Computed values

rutile molybdenum dioxide in P42/mnm, #136, started as rutile by GGA-PBE -> V/N 12 A^3/atom; vs experimental value: volume 11.02 Å³/atom (diffraction)
Sn4Ag3Au in P2/m, #10 by PW91 -> V/N 24 A^3/atom
Al2FeRu in P4/mmm, #123, at 2 GPa by GGA-PBEsol -> electronic density of states near the Fermi level (within about 0.2 eV) 0.931 states/eV per atom, Fermi velocity averaged over the Fermi surface 3.503 10⁵ m/s, DOS spin polarization near EF -46.56 %
CdAuPdPt in P2/m, #10, +3% biaxial strain in the (001) plane, other dimensions held by GGA-PBEsol -> average nearest-neighbor distance ⟨dNN⟩ 2.861 angstrom, shortest Au–neighbor distance in the first coordination shell 2.861 angstrom, maximum distance from Au to its first-shell neighbors 2.975 angstrom
InScN2 in C2/m, #12 by GGA-PBEsol -> V/N 12 A^3/atom
ZnCd2SeTe2 in Imm2, #44, +3% biaxial strain in the (100) plane, other dimensions held by DFT-LDA -> strain energy 18.38 meV atom⁻¹, mean biaxial stress (tension positive) 3.129 GPa
tantalum phosphide in P-6m2, #187 by GGA-PBE -> V/N 16 A^3/atom
Al3InP2As2 in Pm, #6, +1.6% biaxial strain in the (001) plane by PBE+D3(BJ) -> computed smallest valence-to-conduction band gap at the same k-point 1.234 eV
face-centered cubic nickel by GGA-PBEsol -> V/N 10 A^3/atom; vs experimental value: volume 10.94 Å³/atom (293 K, diffraction)
Nb5Si3 in P63/mcm, -1% biaxial strain in the (11-20) plane by PET-MAD-S 1.6 (machine-learned potential) -> V/N 16 A^3/atom; vs experimental value: unstrained Nb5Si3 (I4/mcm): volume 15.91 Å³/atom (diffraction)
Sn2KCsCl6 in P4/mmm, #123 by SevenNet-l3i5 (machine-learned potential) -> frequency of the lowest Γ-point optical mode (negative values denote imaginary frequencies) -40.20 1/cm
ZnAg3 in Pm-3m, #221 by PET-OMat-S (machine-learned potential) (remark: without LO-TO splitting) -> highest-frequency Γ mode without LO–TO splitting 160 1/cm
CoPdNi2 in Pmm2 by GGA-PBEsol -> computed VBM–CBM gap 0.0 eV
AgPd2Ti in Fm-3m, #225 by GGA-PBEsol -> formation energy per atom -0.4 eV per atom
MnHfSr2O6 in P4/mmm, #123 by PBE+U (remark: not the ground state) -> net magnetic moment μ 0.3 Bohr magnetons per atom
Cd2SSe in P1, #1 by r²SCAN -> computed VBM–CBM gap 1.3 eV
GeSi4C5 in Cm, #8, at 12 GPa by r²SCAN (remark: doubtful) -> CBM effective mass 0.29 mₑ
AlGa3PAs3 in Cm, #8 by AM05 -> formation energy per atom -0.4 eV per atom
In3GaSc2N6 in Cm, #8, -1% biaxial strain in the (100) plane by GGA-PBE -> CBM effective mass 0.19 mₑ
LISe in I4/mcm, #140 by GGA-PBEsol -> CBM effective mass 0.18 mₑ
cobalt diantimonide in Pnnm, #58, -3% biaxial strain in the (010) plane, other dimensions held by MACE-MPA-0 (machine-learned potential) -> strain energy 28.63 meV atom⁻¹, mean biaxial stress (tension positive) -7.863 GPa
Ag5In3O4 in C2/m, #12 by GGA-PBEsol (remark: doubtful: it relaxed to a cell whose proportions differ from the given one's by over 8%) -> electronic density of states near the Fermi level (within about 0.4 eV) 0.227 states/eV per atom
NaGaSe2 in I4/mcm by PW91 -> computed VBM–CBM gap 1.6 eV
AlIn2N3 in Cmc21, #36 by revPBE+D3(BJ) -> reciprocal of the direction-averaged inverse hole effective mass 0.382 mₑ
triphylite (lithium ferrophosphate), +1.6% biaxial strain in the (100) plane, other dimensions held by GGA-PBE (remark: not the ground state) -> net magnetic moment μ 0.6 Bohr magnetons per atom; vs experimental value: unstrained LiFePO4 (orthorhombic olivine, Pnma): saturation moment per atom 0.6286 μB (single crystal, in a saturating field, 5 K, pulsed-field magnetization)
MnZnCl2Br2 in C2/m by DFT-LDA (remark: doubtful) -> reciprocal of the direction-averaged inverse hole effective mass 1.035 mₑ
Re3WB8 in Imm2, #44 by GGA-PBEsol -> maximum distance from Re to its first-shell neighbors 2.283 angstrom
rock-salt titanium mononitride by revTPSS -> computed VBM–CBM gap 0.0 eV; vs experimental value: band gap 0 eV (rock-salt (B1), a metal, no gap)
ZnTe in P63mc by LAK (remark: doubtful: it includes the strain energy of another functional's geometry) -> formation energy per atom -0.6 eV per atom; vs experimental value: ZnTe (F-43m): formation enthalpy -119.2 kJ/mol, or -0.6177 eV/atom (experimental value from handbooks)
W2SSe3 in P3m1 by optB88-vdW -> computed VBM–CBM gap 0.9 eV
AlGaIn2O6 in Cm, #8, +4.5% shear strain between [001] and [010] by GGA-PBEsol -> CBM effective mass 0.23 mₑ
Al2GaAs3 in I-4m2, #119, +1% biaxial strain in the (001) plane by GFN1-xTB (tight binding) -> V/N 23 A^3/atom